Compound	Space group	Case	Method	Remark	Result	experimental value
rutile GeO2	P42/mnm, No. 136	-	PBEsol	-	lattice constant a 4.428 Å; lattice constant c 2.884 Å	a = 4.388, c = 2.859 Å (tetragonal, X-ray diffraction)
Ru2ZnGe	P4/mmm, No. 123	(110)-oriented surface, 4.2 Å film	vdW-DF-cx	-	density of states within about 0.2 eV of the Fermi level 1.527 states/eV per atom	-
Nb3VC2	P3m1	(11-20) surface, 9.3 Å film	r²SCAN	-	surface energy 3.11 J/m2	-
B20 RhGe	P213, No. 198	(001)-oriented surface, 7.3 Å film	MACE-MPA-0 (machine-learned potential)	-	surface energy 1.14 J/m2	-
Ti7C3N4	R3m, No. 160	Zr_Ti defect (site 6 of 7), 14.3% Zr	vdW-DF-cx	-	density of states within about 0.4 eV of the Fermi level 0.317 states/eV per atom	-
ZnCdSn4O6	Cm	-	PBE	-	volume 18.1 Å³/atom	-
BaAl2	Fd-3m	-	r²SCAN	-	lattice constant a 8.511 Å	a = 8.702 Å
CaMgHf2P4	P4/mmm, No. 123	neutral Mg_Hf defect, 64-atom cell	r2SCAN+D3(BJ)	-	density of states within about 0.4 eV of the Fermi level 0.250 states/eV per atom	-
MgCd2S3	Imm2	(010) surface, 12.2 Å film	r²SCAN	-	electron affinity 4.05 eV	-
Zn2C	P42/mnm	(001) surface, 6.6 Å film	PBEsol	-	density of states within about 0.2 eV of the Fermi level 0.225 states/eV per atom	-
HfRu	-	(110)-oriented slab, about 9 Å thick	MS2	-	density of states within about 0.2 eV of the Fermi level 0.584 states/eV per atom	-
HfZrO4	Cmmm	Cu substituting for Zr, 1 in 4	HSEsol	doubtful	net spin moment of the cell 0.000 μB; largest spin moment on one atom 0.045 μB	-
ZrHf3O8	Cmmm	(100) surface, 6.8 Å film	r2SCAN+D3(BJ)-ATM	doubtful: it includes the strain energy of another functional's geometry	surface energy 1.09 J/m2	-
ordered Zn0.5Cd0.5O	P4/mmm, No. 123	-	MACE-MPA-0 (machine-learned potential)	-	shear modulus (Hill average) 52.59 GPa; Young's modulus (Hill average) 140.9 GPa; energy of mixing from CdO and ZnO in the Fm-3m structure 99.75 meV/atom; Poisson's ratio (Hill average) 0.339; longitudinal speed of sound in a polycrystal 5.473 km/s; transverse speed of sound in a polycrystal 2.698 km/s	-
3R-MoTe2	-	neutral V_Mo defect, 36-atom cell, Mo-rich	r²SCAN	doubtful: it includes the strain energy of another functional's geometry	defect formation energy 3.69 eV	-
Cu3Au-type MnPt3	-	(111)-oriented surface, 8.9 Å film	r²SCAN	-	work function 5.15 eV	-
Ga2AlPAs2	Cm, No. 8	(010)-oriented surface, 7.9 Å film	PBEsol+D3(BJ)	-	calculated band gap 1.11 eV	-
Ag	Fm-3m	(001) surface, 12.2 Å film	LDA	-	density of states within about 0.2 eV of the Fermi level 0.285 states/eV per atom	-
KAg3Se2	C2/m, No. 12	-	PBE	-	lattice constant a 16.70 Å; lattice constant b 4.421 Å; lattice constant c 8.951 Å	a = 16.61, b = 4.384, c = 8.759 Å (crystal structure determination, on the paper's own axes)
TiBrCl	P4/nmm, No. 129	neutral Ti_Br defect, 24-atom cell, from the pure elements	LDA	doubtful	defect formation energy 3.89 eV	-
MoSeTe	Pnma	sheet, 3 layers	r2SCAN+D3(BJ)-ATM	-	electron affinity 3.91 eV	-
Bi3SbTe6	Pm, No. 6	freestanding sheet, 1 layer	HSE06@PBE	-	electron affinity 4.16 eV	-
B19 TiPt	Pmma	(100) surface, 4.6 Å film	PBEsol	-	density of states within about 0.2 eV of the Fermi level 1.549 states/eV per atom	-
chalcopyrite CuGaTe2	I-42d, No. 122	(110)-oriented surface, 4.2 Å film	r²SCAN	-	mean distance to the nearest neighbour 2.533 Å; distance between the film's outermost nuclei 2.870 Å; shortest distance between two atoms 2.511 Å	-